DFT results

Q: What does r2SCAN meta-GGA give for PbMgGa2N4 (I-42m)?
A: The volume per atom is 13.1 A^3/atom.

Q: What does r2SCAN+U give for tetragonal V3O10As (P-4m2)?
A: The volume per atom is 12.8 A^3/atom.

Task: estimate the r2SCAN meta-GGA result for hexagonal barium aluminate (P63).
Answer: volume per atom 14.9 A^3/atom
In experiments on it, the volume is 14.95 Å³/atom (diffraction).

Task: estimate the r2SCAN meta-GGA result for cubic WHf3N4 (Pm-3m) (non-spin-polarized).
Answer: volume per atom 11.2 A^3/atom

Task: estimate the HSE06 hybrid DFT result for monoclinic V3ScO9 (C2/c).
Answer: volume per atom 16.7 A^3/atom

Task: estimate the r2SCAN meta-GGA result for Nd2Co2Ga (Immm).
Answer: volume per atom 20.3 A^3/atom

Q: What does r2SCAN meta-GGA give for orthorhombic Ti3S (Cmcm) (non-spin-polarized)?
A: The volume per atom is 15.0 A^3/atom.

Q: What does r2SCAN meta-GGA give for rhombohedral Ti2CdMgO6 (R3)?
A: The volume per atom is 11.0 A^3/atom.

Q: What does r2SCAN meta-GGA give for Heusler Co2MnSi (Fm-3m)?
A: The volume per atom is 10.9 A^3/atom.
Measurements on it find a volume of 11.09 Å³/atom (diffraction).

Q: What does r2SCAN+rVV10 give for monoclinic Sn4Te3Se (P2/c)?
A: The volume per atom is 30.4 A^3/atom.

Q: What does r2SCAN meta-GGA give for LuCo3B2 (P6/mmm)?
A: The volume per atom is 10.4 A^3/atom.
In experiments on it, the volume is 10.77 Å³/atom (diffraction).

Task: estimate the HSE06 hybrid DFT result for tetragonal GaZn2AgSe4 (I-42m).
Answer: volume per atom 24.1 A^3/atom

Task: estimate the r2SCAN meta-GGA result for monoclinic Co4ZrSc5 (Cm).
Answer: volume per atom 18.0 A^3/atom

Q: What does r2SCAN meta-GGA give for Sr3(SeO3)2Cl2 (C2)?
A: The volume per atom is 18.8 A^3/atom.

Q: What does r2SCAN meta-GGA give for tetragonal Ni2CaSiAs (I4mm)?
A: The volume per atom is 15.6 A^3/atom.

Task: estimate the r2SCAN meta-GGA result for Hf3Al3C5 (P63/mmc).
Answer: volume per atom 11.9 A^3/atom

Q: What does r2SCAN+U give for monoclinic Fe4CaBaO7 (Cc)?
A: The volume per atom is 14.0 A^3/atom.

Q: What does r2SCAN meta-GGA give for cubic CrCsN2 (Fd-3m)?
A: The volume per atom is 17.2 A^3/atom.

Q: What does r2SCAN meta-GGA give for Ta2Fe3Ge (P63/mmc)?
A: The volume per atom is 13.6 A^3/atom.

Q: What does HSE06 hybrid DFT give for Cs2AsTe3 (P21/c)?
A: The volume per atom is 44.8 A^3/atom.

Q: What does r2SCAN+rVV10 give for BaBe2N2 (I4/mcm)?
A: The volume per atom is 13.3 A^3/atom.

Q: What does r2SCAN meta-GGA give for Tc2FeSi (Fm-3m)?
A: The volume per atom is 12.8 A^3/atom.

Task: estimate the r2SCAN+U+rVV10 result for orthorhombic CoHPO3·H2O (Pca21).
Answer: volume per atom 9.8 A^3/atom
In the lab, CoHPO3·H2O (Pca21) shows a volume of 10.02 Å³/atom (diffraction).

Q: What does HSE06+D3 give for triclinic C13H7NF4 (P-1)?
A: The volume per atom is 10.6 A^3/atom.